Calculated properties

Q: What does evGW0@r2SCAN give for CH₄N₂Se in P4/nmm?
A: The calculated bandgap is 6.75 eV.

Q: What does HSE give for Nb5VCoAu in Pmm2?
A: The calculated bandgap is 0.00 eV.

Task: estimate the PBEsol+SOC result for Cr₆PdGa in Pm3̄.
Answer: calculated bandgap 0.00 eV

As measured, Ga2Al3N5 (alloy, P63mc) has a band gap of 5.0 eV (film, 10 K, band-edge photoluminescence peak).
Task: estimate the WC result for Ga2Al3N5 in C2/m.
Answer: calculated bandgap 2.49 eV

Q: What does HSE give for MgAuSb in F-43m (-1% biaxial strain in the (001) plane)?
A: The calculated bandgap is 0.00 eV.

Q: What does HSE03 give for Ca₂Al₂Te₅ in P3̄m1 ((0001) in-plane biaxial strain of -0.8%)?
A: The calculated bandgap is 0.95 eV.

Task: estimate the HISS result for V₂ReS₄Se₂ in P3m1.
Answer: calculated bandgap 0.00 eV

Task: estimate the GGA-PBEsol result for Sc₂InAgSe₄ in P2/m.
Answer: calculated bandgap 0.00 eV

Q: What does MS-PBEl give for hexagonal W₂N₃ (uniaxially strained by +1.2% along [0001])?
A: The calculated bandgap is 0.00 eV.

Task: estimate the HSE result for Cd₅HgSSe₅ in R3.
Answer: calculated bandgap 1.31 eV

Q: What does HSE give for LiCu₂TaSeS₃ in C2?
A: The calculated bandgap is 2.78 eV.

Q: What does DD-r2SCANH give for ordered Ga₀.₈Al₀.₂P in I4̄m2 (P = 1.5 GPa)?
A: The calculated bandgap is 2.30 eV.